{"formula": "YSF", "sg": "Pnma", "case": "-3% biaxial strain in the (001) plane", "xc": "PBEsol", "volume [Å³/atom]": 19.1, "experiment": "unstrained YSF (P63/mmc): volume = 19.75 Å³/atom (diffraction)"}